MACE-MPA-0 (machine-learned potential) predicts that VNbO4 (Cmmm) has an average volume per atom of 12 A^3/atom.
PET-OMAD-S (machine-learned potential) predicts that NiAs-type SnCu (P63/mmc) has an average volume per atom of 18 A^3/atom. In the lab, SnCu (P63/mmc) shows a volume of 19.33 Å³/atom (diffraction).
LAK predicts that IrAl (R-3m) has an average volume per atom of 14 A^3/atom.
rVV10 gives InSbSe3 (R3m) an average volume per atom of 27 A^3/atom.